Calculated properties

With r2SCAN+SOC, we obtain for NbCo4Al3 (I4/mmm, tetragonal) an electronic density of states near the Fermi level (within about 0.2 eV) of 0.281 states/eV per atom, a largest on-site spin moment of 0.743 μ_B and a highest atom-resolved orbital moment mL in absolute value of 0.015 μ_B.
Calculations on Ti2TaNi (P4/mmm, tetragonal) with MACE-MPA-0 (machine-learned potential) (remark: doubtful: it relaxed to a cell whose proportions differ from the given one's by over 8%) yield an elastic modulus C44 of 62.75 GPa, a Voigt-Reuss-Hill Poisson ratio ν_VRH of 0.390, an isotropic aggregate VP of 4.742 km/s, a transverse sound velocity vt of the polycrystalline aggregate of 2.017 km/s and a θD from elastic constants of 272.1 K.
Calculations on C7H8O2Te (P-1) with HSE06+D3(BJ) yield a CBM effective mass of 2.15 m_e.
With RPA@r2SCAN, we obtain for Mo2GaC (P-6m2, hexagonal) a formation energy of -0.10 eV atom⁻¹.
Calculations on Gd3O (P6322) with DFT-PBEsol yield an electronic density of states near the Fermi level (within about 0.2 eV) of 1.229 states/eV per atom, a spin polarization ratio near the Fermi energy of -47.42 %, a shear modulus (VRH average) of 33.65 GPa, a polycrystalline Young's modulus (Hill) of 85.41 GPa, an elastic modulus C11 of 109.2 GPa and an elastic modulus C12 of 42.97 GPa.
With DFT-r2SCAN, we obtain for β-Li3TaO4 (C2/c) (at 2.5 GPa) (remark: doubtful) a reciprocal of the direction-averaged inverse hole effective mass of 1.824 m_e.
Calculations on boron monophosphide (P6_3/mmc, hexagonal) ((0001) plane strained biaxially by -0.75%) with DFT (LDA) yield a computed VBM–CBM gap of 0.57 eV. Experimentally, unstrained BP (F-43m) has a band gap of 2.1 eV.
With GFN1-xTB (tight binding), we obtain for NiRu7 (Fm-3m, cubic) a bulk modulus K of 190 GPa.
With DFT-PBEsol, we obtain for InFeB2O6 (R-3, rhombohedral) (magnetic ordering: UUD) an average nearest-neighbour interatomic distance of 1.526 Å.
With PET-MAD-S 1.6 (machine-learned potential), we obtain for Cd5HgSSe5 (R3, rhombohedral) a volume of 28.4 A^3/atom.
Calculations on CaPtGa6 (P4/mmm, tetragonal) with DFT-r2SCAN yield a formation energy of -0.52 eV atom⁻¹.
Calculations on LaLuV2O8 (I-4m2) (-0.8% biaxial strain in the (100) plane) with DFT-r2SCAN yield a CBM effective mass of 1.22 m_e.
Calculations on cesium hexafluorobromate(V) (R-3m, rhombohedral) with DFT-HSE06 yield a volume of 19.5 A^3/atom. Experimentally, CsBrF6 (R-3) has a volume of 17.48 Å³/atom (diffraction).
With DFT-PBEsol, we obtain for ordered PbS0.4Se0.2Te0.4 (I4mm, tetragonal) (remark: doubtful: the cells may differ in a second way, such as a distortion that only some of them made, so their differences needn't come from the stated change) a computed minimum direct energy gap of 0.413 eV.
With DFT-r2SCAN, we obtain for CaLiGa3 (I-4m2, tetragonal) a unit-cell parameter a of 4.202 Å, a length of lattice vector c of 10.97 Å, a density ρ of 4.393 g/cc, an average nearest-neighbour interatomic distance of 2.669 Å, a minimum distance from Ga to its nearest neighbors of 2.481 Å and a d_max from Ga to its first coordination shell of 2.583 Å.
Calculations on Hg3STe2 (Imm2) with DFT-PBEsol yield a bulk modulus K of 46 GPa.
With DFT-PBEsol, we obtain for Ge2Si11C (Imm2, orthorhombic) (under 12 GPa pressure) an electronic density of states near the Fermi level (within about 0.4 eV) of 0.091 states/eV per atom.
With PET-OMat-S (machine-learned potential), we obtain for SrPb2Te3 (P-3m1) a minimum optical phonon frequency ω_min at the Γ point (imaginary modes negative) of 36.56 1/cm.
Calculations on CoPt2Ni5 (Cmmm, orthorhombic) with OFR2 yield an electronic density of states near the Fermi level (within about 0.2 eV) of 1.257 states/eV per atom, a spin polarization ratio near the Fermi energy of -69.08 % and a largest on-site spin moment of 1.817 μ_B.
Calculations on Zr5Au3 (P4/mmm, tetragonal) with DFT-HSE06 yield a volume of 20.7 A^3/atom.
Calculations on Hf3VS2Se6 (P3m1, trigonal) with DFT (LDA) yield an electronic density of states near the Fermi level (within about 0.4 eV) of 0.325 states/eV per atom, a spin polarization ratio near the Fermi energy of 60.64 % and a largest on-site spin moment of 1.197 μ_B.
Calculations on Mg2ScN (R-3m, rhombohedral) with DFT-r2SCAN yield a formation energy of -0.38 eV atom⁻¹.
With SevenNet-0 (machine-learned potential), we obtain for Hf6RhPb2 (P-62m, hexagonal) (remark: without LO-TO splitting) a highest phonon wavenumber at q = 0 (without LO–TO splitting) of 144 1/cm.
Calculations on In4GaP4Bi (R3m, rhombohedral) ((0001) plane strained biaxially by -3%) with DFT-HSE06 yield a computed VBM–CBM gap of 0.00 eV.